DFT results

At the r2SCAN+U level, monoclinic Mn2O3(OH) in P2_1, monoclinic shows a volume per atom of 8.8 Å^3/atom.

At the r2SCAN level, orthorhombic SrPtGa in Pnma, orthorhombic shows a volume per atom of 21.9 Å^3/atom.

According to PBE, minrecordite CaZn(CO3)2 has a volume per atom of 11.1 Å^3/atom.

At the r2SCAN level, Rb3Mn4F12 in P4/mmm shows a volume per atom of 15.0 Å^3/atom.

At the r2SCAN level, tetragonal LiCoAs in P4/nmm, tetragonal shows a volume per atom of 14.0 Å^3/atom.

Measurements on SrTiO3 (Pm-3m) find a volume of 11.91 Å³/atom (diffraction). At the HSE06 level, rhombohedral SrTiO3 (STO) in R-3c, rhombohedral shows a volume per atom of 11.8 Å^3/atom.

According to r2SCAN, orthorhombic Li3BeO(PO4) in Pna2_1, orthorhombic has a volume per atom of 8.9 Å^3/atom.

At the r2SCAN level, monoclinic Co2AsP5 in C2/m, monoclinic shows a volume per atom of 14.7 Å^3/atom.

Measurements on CaF2 (Fm-3m) find a volume of 13.59 Å³/atom (diffraction). According to r2SCAN, CaF2 in Pnma (no spin) has a volume per atom of 12.3 Å^3/atom.

According to r2SCAN+U, tetragonal Ac2NiMnO6 in P4/mmm, tetragonal has a volume per atom of 12.2 Å^3/atom.

According to r2SCAN+rVV10, tetragonal Li2IBr in I-42d, tetragonal has a volume per atom of 28.2 Å^3/atom.

At the r2SCAN level, orthorhombic MnRuOs3 in Cmcm, orthorhombic shows a volume per atom of 13.7 Å^3/atom.

At the r2SCAN+rVV10 level, trigonal NaNi3O6Br in P3, trigonal shows a volume per atom of 13.6 Å^3/atom.

According to r2SCAN, monoclinic KNbF5 in C2/c, monoclinic has a volume per atom of 19.3 Å^3/atom.

According to r2SCAN, cubic Rb2KNa3As2 in Pn-3m, cubic has a volume per atom of 28.3 Å^3/atom.

According to r2SCAN, orthorhombic La13Tc2Ag4 in Immm, orthorhombic (spin-restricted) has a volume per atom of 31.7 Å^3/atom.